Experimentally, ZnSe (F-43m) at ambient pressure has a longitudinal speed of sound of 4.37 km/s, a transverse speed of sound of 2.46 km/s and a Debye temperature of 270 K (calorimetric, T to 0 limit, from fit to heat capacity data). zincblende ZnSe (pressurized to 2 GPa) was studied in PET-OMAD-S (machine-learned potential), where its longitudinal speed of sound in a polycrystal equals 4.427 km/s, its transverse speed of sound in a polycrystal equals 2.247 km/s and its elastic Debye temperature equals 268.8 K.

Within PBEsol, MgZnSe2 (space group R3m) is found to have an elastic constant C13 of 35.94 GPa, an elastic constant C33 of 97.31 GPa, an elastic constant C44 of 15.92 GPa, a Poisson's ratio (Hill average) of 0.339, a longitudinal speed of sound in a polycrystal of 4.395 km/s and a transverse speed of sound in a polycrystal of 2.168 km/s.

In the lab, NaCl (Fm-3m) shows a highest zone-centre phonon of 164 cm⁻¹ (film, far-infrared transmission). rock-salt NaCl (space group Fm-3m) (+1.5% biaxial strain in the (001) plane, other dimensions held) was studied in SevenNet-0+D3(BJ) (machine-learned potential) (remark: without LO-TO splitting), where its highest zone-center phonon frequency equals 173 cm⁻¹.

Within PBEsol, AlInP2 (space group P-4m2, no. 115) is found to have a volume of 22.8 Å³ per atom.